DFT results

compound	symmetry	case	method	remark	ionization energy [eV]	measured
ordered Ge₀.₅Si₀.₅O₂	Cmmm, #65	(010) surface plane, film 12.3 angstroms in thickness	DFT (PBE)	-	7.93	-
BaCeO₂F₂	R3m, #160	(112̄0) surface plane, film 4.1 angstroms in thickness	HSE03	-	5.92	-
ordered SnSe₀.₅S₁.₅	-	2D sheet	hybrid DFT (HSE06)	-	7.10	-
3R-moly disulfide	R3m, #160	2D sheet, N = 3 layers	r²SCAN+D3(BJ)	doubtful	5.44	MoS2 (2H monolayer, P63/mmc): ionisation energy = 6.02 eV (monolayer, UPS)
Mn2HgS3	Imm2	(100) surface, 4.1 Å film	revPBE	-	4.41	-
YSc₂In₃N₆	C2/m, #12	(100) surface plane, film 13.9 angstroms in thickness	DFT (PBE)	-	4.32	-
zinc-blende beryllium monosulfide	-	(110) surface plane, film 20.7 angstroms in thickness	WC	-	6.42	-
Bi4SSeTe4	C2/m	sheet, 1 layer	PBE+D3(BJ)	-	5.38	-
SnPS3	R-3	sheet, 1 layer	HSE06@PBE	-	6.18	-
ordered Hg₀.₅Zn₀.₅Se	P3m1, #156	(112̄0) surface plane, film 8.3 angstroms in thickness	DFT (PBE)	-	5.60	-
Sc2Se3	Pnma	(010) surface, 5.7 Å film	DFT (r2SCAN)	-	6.18	-
GeIBr	-	2D sheet	DFT (PBE)	-	5.87	-
Bi₂InSbTe₃Se₃	-	neutral Se antisite on the Te site (SeTe) (next to 1 Bi and 2 In) in a sheet, supercell of 20 atoms	PBE+D3	doubtful	5.39	-
ordered AlP₀.₂As₀.₈	I4̄, #82	(100) surface plane, film 17.8 angstroms in thickness	DFT-LDA	-	4.87	-
SnGe3N2Br2	-	sheet	SCAN	doubtful	5.61	-
NaZnP	P4/nmm	(100) surface, 12.0 Å film	PBE+D3	-	3.49	-
α-quartz germanium(IV) oxide	P3₁21, #152	(0001) surface plane, film 5.8 angstroms in thickness	DFT (PBE)	-	8.16	-
Al₄N₃P	P3m1, #156	(112̄0) surface plane, film 4.9 angstroms in thickness	DFT-LDA	-	5.23	-
beta-InGaO₃	-	(100) surface plane, film 19.0 angstroms in thickness	HSE06@PBE	-	7.91	-
LiGaS2	P-3m1	(10-10) surface, 15.3 Å film	PBE+D3(BJ)	-	6.24	-
AlBAs₂	R3m, #160	(112̄0) surface plane, film 7.4 angstroms in thickness	hybrid DFT (HSE06)	-	5.54	-
ordered Mg₀.₅Hg₀.₅Se₀.₅Te₀.₅	P3m1, #156	(112̄0) surface plane, film 8.9 angstroms in thickness	DFT (PBEsol)	-	5.70	-
ordered Hf₀.₅Ti₀.₅S₂	-	2D sheet	TPSS	-	6.19	-
CdAs	Pbca, #61	(001) surface plane, film 12.3 angstroms in thickness	DFT (r2SCAN)	-	4.68	-
scandium orthoaluminate	R3̄, #148	(112̄0) surface plane, film 5.1 angstroms in thickness	DFT (PBE)	-	6.27	-
ordered AlTe₀.₅Se₀.₂₅S₀.₂₅	-	2D sheet	PBE+D3	-	5.57	-
monoclinic AlNbO4	C2/m	(100) surface, 11.6 Å film	DFT (PBEsol)	-	7.73	-
WS2	-	Mo substituting for W in a sheet, 1 in 12	DFT (PBE)	-	5.74	-
caesium triiodide	Pnma, #62	(001) surface plane, film 15.1 angstroms in thickness	DFT (r2SCAN)	-	6.21	-
tiemannite (mercury(II) selenide)	-	(110) surface plane, film 6.5 angstroms in thickness	DFT (r2SCAN)	-	5.50	HgSe (F-43m): ionisation energy = 5.8 eV (photoelectric threshold)
zinc-blende gallium mononitride	-	(110) surface plane, film 9.5 angstroms in thickness	PBE0@PBE	-	7.05	GaN (P63mc): ionisation energy = 7.5 eV (p-type; sum of electron affinity and band gap)
MoSeTe	P-3m1	sheet, 3 layers	HSE06@PBE	doubtful	4.37	-